First-principles data

r2SCAN predicts that Ge1 Se2 Sn2 Te1 [P3m1] (remark: doubtful) has an average electron effective mass of 0.31 mₑ.
PBEsol predicts that Sr3Al2As4 [C2/m] has an average Al-site bond length (4 nearest neighbors) of 2.532 Å.
MACE-MPA-0 (machine-learned potential) predicts that C1 N2 Nb6 [P-31m] has an incompressibility of 254 GPa.
WC gives Ca1 S2 Sn1 [P4/mmm] (remark: doubtful) a ΔE relative to P21/m of -23.36 meV atom⁻¹.
rVV10 gives I4 Mg1 V1 [P2/m] a mean atomic volume of 33.4 Å³/atom.
GAM predicts that C1 Co1 Pt1 Y2 [P4/mmm] has a mean atomic volume of 18.0 Å³/atom.
PBEsol gives Cd1 S3 Zn2 [Cc] a lowest optical phonon frequency at Γ (imaginary shown as negative) of 53.81 1/cm, a mean clamped-ion dielectric constant of 6.221 and a mean long-wavelength refractive index of 2.494.
EAM (force field) gives B20 PtAl [P2_13] ([110]–[001] shear strain: +0.75%) (remark: without LO-TO splitting) a maximum zone-center phonon frequency (no LO-TO splitting) of 309 1/cm.
HSE06 gives BaCaAu2Bi2 [P-3m1] a mean atomic volume of 29.8 Å³/atom.
PBEsol gives Co1 Ni2 Pd1 [P4/mmm] a longitudinal sound speed in the polycrystalline material of 5.900 km s⁻¹, a transverse acoustic velocity vT in polycrystalline form of 3.160 km s⁻¹ and an elastic-constant Debye temperature TD of 464.6 K.
PBEsol predicts that BaSb2Al2O7 [R32] (+2.4% uniaxial strain along [11-20], other dimensions held) has a lowest optical phonon frequency at Γ (imaginary shown as negative) of 41.71 1/cm, a mean clamped-ion dielectric constant of 3.476 and a mean long-wavelength refractive index of 1.864.
AM05 predicts that CaPdO3 [R-3] has a calculated Eg of 1.28 eV.
HSE06 gives Mo1 Ni4 [I4/m] (biaxial ε∥ = +3%, (001) plane) a density of electronic states g(E) within roughly 0.2 eV on either side of the Fermi level of 0.557 states/eV per atom, an energy relative to the unstrained structure of 13.53 meV atom⁻¹ and a mean biaxial stress (tension positive) of 6.250 GPa.
r2SCAN predicts that hexagonal Mn3Ge [P6_3/mmc] (biaxial ε∥ = +0.8%, (0001) plane) has a mean atomic volume of 14.3 Å³/atom.
PET-OMAD-S (machine-learned potential) predicts that TiNb2N3 [P63mc] has a mean atomic volume of 12.6 Å³/atom.
PBEsol gives Cu3Au-type NbIr3 (biaxial ε∥ = +0.75%, (001) plane) a mean atomic volume of 14.7 Å³/atom. When unstrained NbIr3 (Pm-3m) is measured, the volume is 14.75 Å³/atom (diffraction).